Calculated properties

SnNb3Ge4 in Pmm2 / DFT-PBEsol / formation energy from the elements: 0.2 eV atom⁻¹
rhombohedral AsGa4NP2 in R3m / DFT (r2SCAN) / calculated band gap: 0.0 eV
hexagonal vanadium diboride in P6_3/mmc, pressure: 8 GPa / DFT-PBEsol / electronic density of states near the Fermi level (within about 0.4 eV): 0.218 states/eV per atom
trigonal GeSi2 in P-3m1 / PW91 (remark: without LO-TO splitting) / highest optical phonon frequency at Γ: 486 cm^-1
cubic ordered Si0.5Sn0.5 in F-43m / GFN1-xTB (tight binding) / cell volume per atom: 27 Å^3/atom
Ba3GeTe4 in Pm-3m / RPBE / cell volume per atom: 43 Å^3/atom
Mn2BiI in P3m1 / DFT-PBEsol / hole effective mass (harmonic mean over directions): 0.354 m₀ / maximum atom-resolved spin moment: 4.088 μB
rhombohedral MoN4Ti2Zr in R3m, +1.2% (10-10) biaxial strain / DFT-PBEsol / unit-cell parameter a: 3.033 angstrom / unit cell dimension c: 30.31 angstrom / mass density: 6.915 g cm⁻³ / nearest-neighbor distance averaged over all atoms: 2.135 angstrom / shortest N nearest-neighbour distance: 2.106 angstrom / longest N–neighbour distance in the first coordination sphere: 2.250 angstrom
tellurium-I / PBE+D3 / lowest zone-center optical phonon frequency (negative if imaginary): 80.46 cm^-1
tetragonal CuNaO in I4/mmm, [100] axis strained uniaxially by -3% / CHGNet 0.3.0+D3(BJ) (machine-learned potential) / cell volume per atom: 15 Å^3/atom; vs measured: unstrained CuNaO (I4/mmm): volume = 15.27 Å³/atom (diffraction)
bromargyrite (silver bromide), (111) plane strained biaxially by +1%, remaining dimensions unchanged / AM05 / strain-induced change in total energy: 1.310 meV/atom / average in-plane stress (σxx + σyy)/2 (tensile > 0): 0.871 GPa
monoclinic AgAuBi2K4 in C2/m, -0.5% (100) biaxial strain / PBE+D3(BJ) / cell volume per atom: 34 Å^3/atom
rhombohedral strontium stannate in R-3, at the lattice parameters of CdSnO3 / DFT-PBEsol / nearest-neighbor distance averaged over all atoms: 2.082 angstrom / average Sr-site bond length (6 nearest neighbors): 2.406 angstrom
Li4NH in I41/a / DFT-PBE / static k value: 12
PbZnSe2 in P-6m2 / hybrid DFT (HSE06) / calculated band gap: 0.7 eV
monoclinic ordered Sn0.25Ge0.75Se in Pm, [010]–[001] shear strain: +2.25% / HSE06@PBE / calculated direct gap Eg,dir: 1.311 eV
tetragonal ordered Cs0.5K0.5F in P4/mmm / PET-MAD-S 1.6 (machine-learned potential) / single-crystal elastic constant C44: 6.29 GPa
trigonal As6B3Ga2In in P3m1 / rev-vdW-DF2 / mass density: 5.851 g cm⁻³ / nearest-neighbor distance averaged over all atoms: 2.295 angstrom / unit-cell parameter a: 3.487 angstrom / unit cell dimension c: 19.85 angstrom / mean first-shell distance ⟨R⟩ for the As site: 2.501 angstrom
cubic perovskite lanthanum aluminate / DFT (LDA) / Poisson's ratio (Voigt–Reuss–Hill average): 0.217 / vL (polycrystal): 7.890 km s⁻¹ / transverse acoustic velocity vT in polycrystalline form: 4.742 km s⁻¹ / θD from elastic constants: 713.0 K
monoclinic Au2GeS3 in Cc / PET-OMat-S (machine-learned potential) / formation energy from the elements: -0.1 eV atom⁻¹
orthorhombic OsSeSn in Pmn2_1, at the lattice parameters of OsSnS / DFT-PBEsol / nearest-neighbor distance averaged over all atoms: 2.446 angstrom / average Se-site bond length (4 nearest neighbors): 2.464 angstrom
hexagonal Mg3Si2Y in P6/mmm, pressure: 1 GPa / PET-MAD-S 1.6 (machine-learned potential) / cell volume per atom: 20 Å^3/atom
rhombohedral ordered ZnSe0.5Te0.5 in R-3m / DFT-PBEsol / cell volume per atom: 20 Å^3/atom
27R-silicon carbide in R3m, +3% (0001) biaxial strain / GFN1-xTB (tight binding) / hole effective mass (harmonic mean over directions): 0.761 m₀ / strain-induced change in total energy: 29.46 meV/atom / average in-plane stress (σxx + σyy)/2 (tensile > 0): 13.23 GPa; vs measured: unstrained SiC (phase not stated): hole mass = 1 m_e (mean value)